DFT results

## α-B (space group R-3m), +0.75% uniaxial strain along [1-100]
r²SCAN results
average lateral strain: -0.104 %

## scheelite-type CaMoO4 (space group I41/a), -1% (001) biaxial strain
r²SCAN results
strain energy: 1.505 meV/atom
mean biaxial stress (tension positive): -1.899 GPa

## Cl1 Cu1 (space group I41/amd)
MS2 results
remark: doubtful: it includes the strain energy of another functional's geometry
enthalpy of formation: -0.3 eV per atom
experimental value: Cl1 Cu1 (F-43m): formation enthalpy -137.2 kJ/mol

## rutile HfO2
r²SCAN+rVV10 results
mean atomic volume: 12 Å^3/atom
experimental value: HfO2 (P21/c): volume 11.53 Å³/atom (diffraction)

## Al1 P3 Sb2 (space group P-3m1)
DFT-LDA results
mean atomic volume: 19 Å^3/atom

## Al1 As1 In2 P2 (space group I-4m2)
PBE0@PBE results
calculated lowest direct bandgap: 2.228 eV

## Li1 Pd1 (space group P-6m2), +3% (10-10) biaxial strain
GGA-PBEsol results
density: 6.712 g/cc
average nearest-neighbor distance: 2.647 Å
shortest center-to-vertex distance in the Pd coordination polyhedron: 2.647 Å
first-shell Pd bond distance (max.): 2.824 Å
strain perpendicular to the (10-10) plane: -1.957 %

## B1 Ga2 N4 Sc1 (space group Cm), at 5 GPa
GGA-PBEsol results
a: 11.18 Å
b-axis lattice constant: 3.054 Å
cell length c: 5.301 Å
density: 5.084 g/cc
average nearest-neighbor distance: 1.756 Å
⟨d⟩ from the Sc site to its 4 NNs: 2.004 Å

## C3 Ge1 Si3 Sn1 (space group P3m1), +2.4% (11-20) biaxial strain
GGA-PBE results
D(E) averaged from about 0.2 eV below to about 0.2 eV above EF: 0.158 states/eV per atom
mean biaxial stress (tension positive): 6.900 GPa

## KYCuO3 (space group Imm2)
DFT-LDA results
remark: doubtful: it includes the strain energy of another functional's geometry
enthalpy of formation: -2.2 eV per atom

## cubic K2SeBr6 (space group Fm-3m)
revPBE results
remark: doubtful
hole effective mass (harmonic mean over directions): 1.473 m_e

## ZrRu3C (space group Pm-3m)
optB86b-vdW results
remark: without LO-TO splitting
highest phonon wavenumber at q = 0 (without LO–TO splitting): 546 cm⁻¹

## Ga3 N1 P1 Sb1 (space group Imm2)
PET-OMat-S (machine-learned potential) results
remark: without LO-TO splitting
highest phonon wavenumber at q = 0 (without LO–TO splitting): 416 cm⁻¹

## ordered Ta0.5Nb0.5Co3 (space group P-6m2)
PET-OMat-S (machine-learned potential) results
mean atomic volume: 12 Å^3/atom

## ordered Cs0.25Rb0.75Au (space group Im-3m)
r²SCAN results
calculated bandgap energy: 0.6 eV

## Al2 In1 N3 (space group Cm), +3% (010) biaxial strain
GGA-PBEsol results
mean atomic volume: 13 Å^3/atom